DFT results

cupric oxide (space group P42/mmc), +0.75% biaxial strain in the (110) plane
functional: r2SCAN-L
density of states within about 0.2 eV of the Fermi level: 0.561 states/eV per atom
mean Fermi velocity: 2.932 10⁵ m/s
energy relative to the unstrained cell: 0.379 meV/atom
mean in-plane stress, positive in tension: 1.088 GPa

NaCl-type aluminum phosphide
functional: PBEsol
elastic constant C44: 35.64 GPa
Poisson's ratio (Hill average): 0.308
longitudinal speed of sound in a polycrystal: 7.584 km/s
transverse speed of sound in a polycrystal: 3.991 km/s
elastic Debye temperature: 527.2 K
experimental value: AlP (F-43m): Debye temperature = 687 K (300 K)

In1 Li2 Na1 Rb4 Te4 (space group I-42m)
functional: PBEsol
bulk modulus: 18 GPa

Al1 Au1 Hf2 (space group I4/mmm)
functional: PET-MAD-S 1.6 (machine-learned potential)
shear modulus (Hill average): 55.65 GPa
Young's modulus (Hill average): 146.6 GPa
elastic constant C11: 171.7 GPa
elastic constant C12: 96.01 GPa
elastic constant C13: 117.2 GPa
elastic constant C33: 213.1 GPa

Mo1 Ni1 W2 (space group Fm-3m)
functional: BEEF-vdW
lowest optical phonon at the zone centre (negative if imaginary): 114.7 cm⁻¹

Mg6TiO8 (space group Fm-3m), +2% uniaxial strain along [001]
functional: rigid-ion Morse (force field)
volume: 10.4 Å³/atom

Co1 Ga1 Ni2 (space group P4/mmm), -2% biaxial strain in the (001) plane
functional: TM
volume: 11.0 Å³/atom

ikunolite (Bi4S3) (space group R-3m)
functional: LDA
volume: 27.0 Å³/atom
experimental value: volume = 27.83 Å³/atom (diffraction)

Co2Ga2Ge (space group P-3m1)
functional: SCAN
density of states within about 0.2 eV of the Fermi level: 0.638 states/eV per atom

Pd4 Ta1 V3 (space group P-1)
functional: PBEsol
theoretical band gap: 0.00 eV

Br1 Eu2 H3 (space group P-3m1)
functional: revPBE0
largest spin moment on one atom: 6.706 μB

Al2 Cu3 Rh1 Zr2 (space group P3m1)
functional: PBEsol
formation energy: -0.50 eV/atom

Fe2 Ni9 Sn1 (space group P4/mmm)
functional: PBEsol
net magnetic moment: 0.83 μB/atom

BeHgGe2As4 (space group Ama2)
functional: PET-OMAD-S (machine-learned potential)
bulk modulus: 64 GPa

La2 Lu1 O6 Sc1 (space group Pm), on the lattice of La2YLuO6
functional: PBEsol
remark: doubtful
hole mass (harmonic mean over directions): 3.156 m_e

Fe4 Ga2 Ni1 (space group R-3m)
functional: r2SCAN
volume: 12.0 Å³/atom